compound; symmetry; system; method; remark; result; experimental value
wurtzite boron phosphide; P6_3mc, no. 186; -; PBE; -; "lattice constant a 3.200 Å; lattice constant c 5.307 Å; density 2.948 g/cm³; mean distance to the nearest neighbour 1.965 Å; shortest distance between two atoms 1.965 Å"; BP (zincblende, F-43m): density 2.9693 g/cm³
SnSb2S2Te2; -; neutral S_Te defect (next to 3 Sb) in a sheet, under -0.5% of biaxial strain in its plane, 28-atom cell; optB86b-vdW; doubtful; ionization energy 4.74 eV; -
GeSi4C; P3m1, no. 156; -; GFN1-xTB (tight binding); -; density of states within about 0.4 eV of the Fermi level 0.121 states/eV per atom; -
ordered Zr0.5Ti0.5Se1.5Te0.5; Pm, no. 6; 2D sheet, 5 layers; optB86b-vdW; doubtful; work function 5.22 eV; -
InAl2N3; Cm, no. 8; -; PBEsol+D3(BJ); -; calculated band gap 1.77 eV; -
Zr3CN2; P-3m1, no. 164; Pb_Zr defect (next to 6 N), 1 in 12; PBEsol; -; density of states within about 0.4 eV of the Fermi level 0.244 states/eV per atom; -
beta-tin telluride (0 0 1); -; 15.7 Å film; HSEsol; -; calculated smallest direct gap 0.496 eV; bulk SnTe (Fm-3m): band gap 0.18 eV
ordered Hf0.5Zr0.5O2; I4_1/a, no. 88; -; HSE06@PBE; -; calculated band gap 6.30 eV; -
ordered Ge0.5Si0.5O2 (0 1 0); Cmmm, no. 65; 12.3 Å film; PBE+D3(BJ); doubtful: it includes the strain energy of another functional's geometry; surface energy 1.31 J/m2; -
Ga2AlAs2Sb (0 1 0); Cm, no. 8; 4.2 Å film; LDA; -; ionization energy 5.32 eV; -
face-centered cubic lithium (0 0 1); -; 19.4 Å film; revPBE; -; surface energy 0.44 J/m2; -
HfSnSe2Te2; Pm, no. 6; -; MACE-MPA-0 (machine-learned potential); doubtful: it includes the strain energy of another functional's geometry; formation energy -0.63 eV/atom; -
ZrTi3Si3Ge; Pm; neutral Si vacancy (site 2 of 3), 32-atom cell; r2SCAN; -; density of states within about 0.4 eV of the Fermi level 0.489 states/eV per atom; -
ZnO (zinc oxide); -; (10-10) slab, 5.6 Å film; HSE06@PBE; -; calculated smallest direct gap 2.992 eV; bulk ZnO (P63mc): band gap 3.28 eV (powder, 300 K, photoluminescence)
Pb2Ge5Si5; P3m1; neutral Ge vacancy (site 5 of 5), 36-atom cell, from the pure elements; r2SCAN; -; formation energy 2.76 eV; -
HfPtSe4; -; 2D sheet; PBE; -; electron affinity 4.56 eV; -
B2AlAsSb2; P3m1, no. 156; Bi_Sb defect (4-fold site), 1 in 8; MACE-MPA-0 (machine-learned potential); -; substitution energy 0.74 eV; -
GaAlO3; R32, no. 155; Co_Ga defect, 12.5% Co; PBE; -; "calculated widest gap near the Fermi level 1.818 eV; calculated gap between filled and empty levels 1.818 eV"; GaAlO3 (alloy, R-3c): band gap 6.45 eV (film, XPS energy-loss onset)
GaSe (gallium selenide); P6_3/mmc, no. 194; -; rSCAN; -; "density of states within about 0.2 eV of the Fermi level 0.285 states/eV per atom; mean Fermi velocity 8.355 10⁵ m/s"; -
Zn3SSeTe; P3m1, no. 156; neutral Te_S defect, 24-atom cell, from the pure elements; PBE+D3; doubtful: it includes the strain energy of another functional's geometry; formation energy 0.85 eV; -
MgPb2; P-6m2, no. 187; Bi_Pb defect (next to 6 Mg and 6 Pb), 1 in 16; PET-OMAD-S (machine-learned potential); -; substitution energy -0.07 eV; -
Li2MgPb; Fm-3m, no. 225; neutral V_Pb defect, 32-atom cell, from the pure elements; SCAN; doubtful: it includes the strain energy of another functional's geometry; formation energy 2.34 eV; -
AgAu7; Fm-3m, no. 225; neutral V_Ag defect, 32-atom cell, Ag-rich; r²SCAN+D3(BJ); doubtful: it includes the strain energy of another functional's geometry; formation energy 0.93 eV; -
WSiC2 (11-20); R3m, no. 160; 7.8 Å film; PBEsol; -; work function 4.78 eV; -
naquite (iron monosilicide); -; (0 0 1) slab, 4.4 Å film; PBE; doubtful; electron affinity 4.57 eV; -
ordered Ga0.5Al0.5P0.5Sb0.5; R3m, no. 160; neutral V_P defect, 28-atom cell, from the pure elements; PBE; -; formation energy 2.50 eV; -
VCrAs2; Pmc21; P substituting for As (next to 2 As, 2 Cr and 4 V), 6.25% P; r2SCAN; -; "lattice constant a 3.297 Å; lattice constant b 6.145 Å; lattice constant c 5.690 Å; mean distance from the doped site to its 8 nearest neighbours 2.540 Å; change in volume per atom -0.759 %"; -
TiNbCN (11-20); R3m, no. 160; 9.2 Å film; PBE; doubtful: it includes the strain energy of another functional's geometry; surface energy 2.80 J/m2; -
millerite (nickel(II) sulfide); -; (11-20) slab, 18.8 Å film; PBEsol; -; density of states within about 0.2 eV of the Fermi level 0.443 states/eV per atom; -
CsYAg8; C2/m; (010) surface, 9.4 Å film; PBE; -; density of states within about 0.2 eV of the Fermi level 0.483 states/eV per atom; -
LiCl (lithium chloride); R-3m, no. 166; under +1% of biaxial strain in the (111) plane; PBEsol; -; "lattice constant a 3.614 Å; lattice constant c 8.719 Å"; -
FePtNi (11-20); P3m1, no. 156; 4.0 Å film; LDA; -; work function 4.71 eV; -